Computed values

We ran HSE06 on BiTeI in P3m1 and found that its computed E_gap is 1.72 eV. When it is measured, the optical gap is 0.46 eV (light polarised E parallel to c, possibly direct transition). We ran VASP (PBEsol with hybrid band edges) on SnSe:Tl ([Tl] = 10^18.8 cm⁻³, growth temperature 400 °C, anion share 1) (remark: in holes, at the solubility limit) and found that its log10 of the doping limit in cm⁻³ is 20.25. When BCLuRe2 in Cmcm, #63 is calculated with the learned potential PET-MAD, at its own relaxed structure and not DFT's, the equilibrium volume predicted by a machine-learned interatomic potential is 12.88 Å³ per atom, the formation energy from a machine learning potential at its own optimized geometries is -0.502 eV atom⁻¹ and the ΔE_MLIP vs. competing phases (all phases MLIP-relaxed) is -35 meV/atom. We ran PBEsol on the Rh contact to GaP(110) with 2 monolayers of interfacial AlP and found that its log10 of the density of states at midgap is 13.54 per eV and cm² and its work of separation W_sep is 2.20 J/m². We ran r2SCAN on the Rh3ScSr2 (001) surface in Immm, #71 and found that its vacuum work function is 2.35 eV. When HfO2: monoclinic HfO2 with 1 Ti and 2 H added, and 1 Hf removed, structure d95973 is calculated with our DFT code (PBEsol), the energy relative to the initial configuration is -0.58 eV. When NiAs-type IrSn in P6_3/mmc, #194 is calculated with PBE, the mean atomic volume is 19.9 Å³ per atom. Measurements on it find a volume of 19.05 Å³/atom (diffraction). We ran HSE06 on Br6Cs2Pb in P2_1/c, #14 and found that its computed direct band gap is 2.28 eV. When As2CsRh5Zr in P4/mmm, #123 is calculated with PBE, the mean atomic volume is 20.5 Å³ per atom. We ran VASP (PBEsol) on InP:Hg ([Hg] = 2×10¹⁶ cm⁻³, ε = +0.6%) and found that its E_B is 48.6 meV and its root-mean-square radius is 2.22 nm. We ran r2SCAN+rVV10 on the ordered Zr0.5Ti0.5NBr (010) surface in P2/c, #13 and found that its γ_surf is 0.12 J/m². When MgN6TiW3 in P6_322, #182 is calculated with r2SCAN, the mean atomic volume is 10.2 Å³ per atom. When Cs3Y2Cu3Br12 in P1 is calculated with r2SCAN+rVV10, the calculated density is 4.24 g cm⁻³, the signed distance to the hull of all other phases (positive above) is 70 meV/atom and the crystal binding energy relative to isolated atoms is 3.62 eV atom⁻¹. We ran an estimate of Ce³⁺'s light (PBEsol ΔSCF and a learned potential's force constants, scaled to measurement) on K3O7Si2Y in P6_3/mmc, #194 and found that its predicted energy of the 5d–4f luminescence of Ce³⁺ is 3.31 eV. We ran r2SCAN+rVV10 on AuTeTh in P4/nmm, #129 and found that its E_f is -1.05 eV atom⁻¹. When K4MoO5 in P-1, #2 is calculated with r2SCAN, the mean atomic volume is 17.7 Å³ per atom. We ran r2SCAN on LuO6SbSn in Pna2_1, #33 and found that its E_f is -2.35 eV atom⁻¹. When Ga2I2O5Sr3 in I4/mmm, #139 is calculated with DD-RSH-CAM with spin-orbit coupling, the computed bandgap difference (lowest direct − fundamental, DD-RSH-CAM) is 0.00 eV. When BiCl6Tl in C2/m, #12 (start: r²SCAN) is calculated with GW (G0W0@r2SCAN), the computed E_gap is 3.08 eV. We ran HSE06 on OZn in F-43m, #216 and found that its magnetization M is 0.00 μ_B/atom. In experiments on OZn (P63mc), the saturation moment per atom is 0.0045 μB (298 K, defect-induced, 480 nm sputtered oxygen-tuned film; thicker films diamagnetic, SQUID magnetometry). We ran r2SCAN+rVV10 on Cl4InTl in I-42m, #121 and found that its electron DOS mass is 2.75 m_e, its minimum directional electron effective mass is 1.74 m_e, its maximum directional electron effective mass is 3.68 m_e, its vertical energy gap from the conduction band edge to the next band up is 2.66 eV, its valence-band DOS effective mass is 0.84 m_e and its minimum eigenvalue of the hole effective-mass tensor is 0.58 m_e. When HfP2S6 in Fdd2 is calculated with vdW-DF3-opt2, the E_f is -0.67 eV atom⁻¹. We ran r2SCAN on the (100) surface of BaNiP in Pnma (no spin) and found that its γ_surf is 0.80 J/m². When cubic double perovskite GaO6SbSr2 is calculated with LDA, the mean atomic volume is 11.8 Å³ per atom. When CuInSe2–CuGaSe2 alloy (30% CuGaSe2) doped with Zn to 10^18 cm⁻³ and grown at 600 °C at anion share 1 and copper share 1 is calculated with VASP (PBEsol with hybrid band edges) (remark: a lower limit), the log₁₀ solid solubility (cm⁻³) is 21.50. We ran r2SCAN+rVV10 on Cu2S4SiTl2 in C2/c, #15 and found that its calculated density is 5.45 g cm⁻³, its signed distance to the hull of all other phases (positive above) is 68 meV/atom and its crystal binding energy relative to isolated atoms is 3.83 eV atom⁻¹. When the BaPt3 (0001) surface in R-3m, #166 is calculated with r2SCAN, the γ_surf is 0.92 J/m². When Ca2ClP in I4_1/amd, #141 is calculated with HSE06, the computed direct band gap is 2.17 eV. When ordered ScOI0.5Br0.5 in C2/m, #12 is calculated with HSE06+D3, the mean atomic volume is 20.1 Å³ per atom. We ran PBE on Ca2Pt in Fm-3m, #225 and found that its E_f is -0.75 eV atom⁻¹. We ran r2SCAN on InO8Sn2Ta in C2/c, #15 and found that its computed E_gap is 3.33 eV. We ran r2SCAN on Bi4O9Sm2 in P2_12_12, #18 and found that its mean atomic volume is 17.4 Å³ per atom.